Fe2(CH4N2S)2(NO)4(S2O3) (P-1): theory against experiment

### Volume
| source | value | notes |
|---|---|---|
| r2SCAN+rVV10 | 12.35 Å³/atom | calculated |
| measured | 12.80 Å³/atom | 100 K, diffraction |